Simulation summary

Task: estimate the HSE06+D3 result for Ca3Fe2Si3O12 garnet.
Answer: spin moment of iron 4.09 Bohr magnetons

In the lab, CuI (F-43m) shows a zone-centre TO phonon of 127 cm⁻¹.
Q: What does r2SCAN0 give for marshite (CuI)?
A: The zone-centre transverse optical phonon frequency is 126 cm⁻¹.

Task: estimate the PBE result for Ba2HgS5 in Pnma.
Answer: calculated minimum direct band gap 1.63 eV

Task: estimate the PBE result for PrLuSe3 in Cmcm (remark: 4f levels left out).
Answer: calculated minimum direct band gap 0.90 eV

Experiment gives MnPd (CuAuI type, P4/mmm) an ordered moment of 4.4 μB (for Mn, 298 K, neutron diffraction).
Task: estimate the optB88-vdW result for MnPd in Pm-3m.
Answer: spin moment of manganese 3.75 Bohr magnetons

As measured, Bi2Hg3S2Cl8 (C2/m) has a volume of 26.40 Å³/atom (293 K, diffraction).
Q: What does rev-vdW-DF2 give for Bi2Hg3S2Cl8 in C2/m?
A: The cell volume per atom is 26.9 Å³ per atom.

Task: estimate the r2SCAN+rVV10 result for Lu5Ge3 in P63/mcm.
Answer: cell volume per atom 22.5 Å³ per atom

In the lab, K2O (Fm-3m) shows a = 6.449 Å (antifluorite).
Q: What does r2SCAN give for antifluorite K2O?
A: The unit cell dimension a is 6.363 Å.

Task: estimate the vdW-DF-cx result for rock-salt YbSe in Fm-3m.
Answer: effective isotropic shear modulus μ 44.0 GPa, polycrystalline elastic modulus E 106 GPa, effective isotropic Poisson ratio 0.200, C11 160 GPa, C12 7.7 GPa and C13 7.7 GPa

Task: estimate the r2SCAN+rVV10 result for WOF4 in P-1.
Answer: calculated bandgap energy 4.85 eV

As measured, MgFe2O4 (inverse spinel, Fd-3m) has a bulk modulus of 182 GPa (powder).
Task: estimate the B3LYP result for MgFe2O4 in Imma.
Answer: B0 176 GPa

Task: estimate the vdW-DF3-opt2 result for Zr2SnC MAX phase.
Answer: C33 243 GPa, C44 96.1 GPa and C66 83.3 GPa

In the lab, LiTi2O4 (Fd-3m) shows a Debye temperature of 685 K (spinel, 10 K, calorimetric, specific heat T^3 term).
Q: What does r2SCAN+D4 give for spinel LiTi2O4 in Fd-3m?
A: The longitudinal wave velocity vl is 7.99 km s⁻¹, the S-wave velocity VS is 4.45 km s⁻¹ and the Debye temperature (ΘD) is 671 K.

Measurements on RbSc(SeO3)2 (P63mc) find a = 5.593, c = 12.233 Å (298 K, diffraction).
Task: estimate the HSE06+D3 result for RbSc(SeO3)2 in P63mc.
Answer: unit cell dimension a 5.585 Å and unit-cell edge length c 11.902 Å

Measurements on Na2Se (Fm-3m) find a = 6.809 Å (antifluorite).
Task: estimate the LDA result for antifluorite Na2Se in Fm-3m.
Answer: unit cell dimension a 6.645 Å

In the lab, Co3O4 (Fd-3m) shows a shear modulus of 83.7 GPa (polycrystal, 295 K, resonant ultrasound spectroscopy), a Young's modulus of 219 GPa (polycrystal, 295 K, resonant ultrasound spectroscopy) and a Poisson's ratio of 0.308 (polycrystal, 295 K, resonant ultrasound spectroscopy).
Task: estimate the rev-vdW-DF2 result for Co3O4 in Fd-3m.
Answer: effective isotropic shear modulus μ 81.6 GPa, polycrystalline elastic modulus E 217 GPa, effective isotropic Poisson ratio 0.332, C11 309 GPa, C12 168 GPa and C13 168 GPa